Calculations on NaCu7In8S16 [I-4] with r2SCANh yield a volume of 22 Å³/atom. Calculations on KCuSe [P63/mmc] with HSEsol yield a volume of 24 Å³/atom. Experimentally, KCuSe (P63/mmc) has a volume of 24.06 Å³/atom (diffraction). Calculations on Mg4Nb2O9 [P-3c1] with r2SCAN+rVV10 yield a volume of 11 Å³/atom. As measured, it has a volume of 10.79 Å³/atom (diffraction). Calculations on La2B4O9 [P-1] with r2SCAN meta-GGA yield a volume of 10 Å³/atom. With r2SCAN meta-GGA, we obtain for TaVI6 [R3] a volume of 39 Å³/atom. With r2SCAN+rVV10, we obtain for bismuth triazide (Bi(N3)3) [R-3] a volume of 14 Å³/atom. Calculations on YAsO3 [P21/m] with r2SCAN meta-GGA yield a volume of 13 Å³/atom. With r2SCANh, we obtain for Y18AgCu5Si6S42 [R3] a volume of 20 Å³/atom.